RhSc<sub>2</sub>Si<sub>2</sub> (space group C2/m) by the RPA on formation and cohesion (on PBEsol's orbitals) => formation energy E<sub>f</sub> at the RPA level -0.98 eV atom⁻¹, RPA cohesive energy 5.25 eV atom⁻¹
AlNi<sub>2</sub> (space group P-3m1) by the RPA on formation and cohesion (on PBEsol's orbitals) => formation energy E<sub>f</sub> at the RPA level -0.42 eV atom⁻¹
RuBa<sub>2</sub>H<sub>6</sub> (space group Fm-3m) by the RPA on formation and cohesion (on PBE's orbitals) => formation energy E<sub>f</sub> at the RPA level -0.59 eV atom⁻¹, RPA cohesive energy 3.27 eV atom⁻¹
NiAs-type cobalt monoantimonide by the RPA on formation and cohesion (on PBEsol's orbitals) (remark: from ferromagnetic hcp Co) => formation energy E<sub>f</sub> at the RPA level -0.17 eV atom⁻¹; vs observed: formation enthalpy = -39.19 kJ/mol, or -0.2031 eV/atom (powder, 298 K, high-temperature direct synthesis calorimetry)